Computed values

Within r2SCAN meta-GGA, Ca2Ag3 (Immm) is found to have an electron-phonon coupling constant λ of 0.241 and an electrons' mean free path at 300 K of 14.53 nm.

Within HSE06+D3(BJ), TiPt2Se6 (P-3m1) (under 8 GPa) is found to have a calculated band gap of 0.00 eV.

Within r2SCAN meta-GGA, Zn2GeO4 (Imma) (in the Zn2ZrO4 lattice) (remark: without LO-TO splitting) is found to have a highest zone-center phonon of 597 cm⁻¹. Experiment gives unstrained Zn2GeO4 (R-3) a highest zone-centre phonon of 802 cm⁻¹ (micro-Raman).

Within r2SCAN+D3(BJ), LuAuO2 (P6_3/mmc) is found to have a lowest optical phonon at the zone centre (negative if imaginary) of 19.95 cm⁻¹, a mean electronic relative permittivity of 5.498, a long-wavelength refractive index (mean over directions) of 2.345 and a birefringence (extraordinary less ordinary index) of -0.160.